First-principles data

Formula	Symmetry	System	Method	Remark	Result	measured
BaTeS3	Pnma	Cs substituting for Ba, 1 in 8	LDA	doubtful: it includes the strain energy of another functional's geometry	substitutional energy 3.2 eV	-
clinocervantite (SbO2)	-	-	PET-OMat-S (machine-learned potential)	-	atomic volume 13 Å3/atom	volume 12.66 Å³/atom (diffraction)
tetragonal ordered Sr0.8Ca0.2S	I4/mmm	-	r2SCAN+rVV10	doubtful	electron effective mass m* 0.41 m_e	-
(001) tetragonal ZnSe surface	P42/mnm	12.0 Å film	r2SCAN	-	average distance from each atom to its closest neighbor 2.391 Å; slab thickness d between the centres of the outermost atoms 10.38 Å; minimum atomic pair distance r_min 2.357 Å	-
orthorhombic ordered BaPt2As0.75P0.25	C222	-	HSE06	-	density of states within about 0.4 eV of the Fermi energy 0.271 states/eV per atom; mixing energy relative to BaPt2P and BaPt2As in the I41/amd structure -2.826 meV per atom	-
LaZnAl2Si	I4mm	Hf substituting for La, 1 in 9	AM05	doubtful: it includes the strain energy of another functional's geometry	substitutional energy 2.4 eV	-
(001) orthorhombic AlCoTi surface	Cmcm	8.0 Å film	optB86b-vdW	-	density of states within about 0.2 eV of the Fermi energy 0.880 states/eV per atom	-
(001) triclinic Ni3PdFe surface	P-1	10.7 Å film	HSE12s	-	magnetic moment per atom 1.3 μB per atom	-